First-principles data

Task: estimate the r²SCAN result for NbTiSb in Pnma.
Answer: volume 19 Å^3/atom

Q: What does GGA-PBEsol give for Co2Na5S4Br in I4mm (remark: doubtful)?
A: The electron effective mass m* is 2.32 m_e.

Q: What does PET-OMAD-S (machine-learned potential) give for Y2Zn2In in P4/mbm?
A: The elastic tensor component C44 is 51.69 GPa, the ν (Hill average) is 0.269, the longitudinal acoustic velocity (polycrystalline average) is 4.199 km/s, the shear sound speed (polycrystalline) is 2.360 km/s and the Debye temperature from elastic wave velocities is 279.4 K.

Q: What does LDA give for Al2CrTa3C2 in P3m1 (+1% biaxial strain in the (0001) plane)?
A: The average DOS within approximately ±0.2 eV of the Fermi level is 0.414 states/eV per atom, the energy relative to the unstrained structure is 3.034 meV/atom and the average in-plane normal stress (+ tensile, − compressive) is 3.588 GPa.

Task: estimate the LDA result for W6Os7 in R-3m.
Answer: average DOS within approximately ±0.4 eV of the Fermi level 0.834 states/eV per atom

Q: What does HSE give for ScNiTlF6 in P312?
A: The calculated band gap is 5.7 eV.

Q: What does GGA-PBEsol give for AlAgTe2 in Amm2?
A: The volume is 30 Å^3/atom.
In the lab, AlAgTe2 (I-42d) shows a volume of 29.31 Å³/atom (diffraction).

Q: What does r²SCAN give for Cr2Te3 in R-3?
A: The average DOS within approximately ±0.2 eV of the Fermi level is 0.240 states/eV per atom, the spin polarisation of the electronic states near the Fermi level is 75.07 % and the maximum local spin moment is 3.479 μB.
In the lab, Cr2Te3 (P-31c) shows an ordered moment of 2.1 μB (for Cr, neutron diffraction).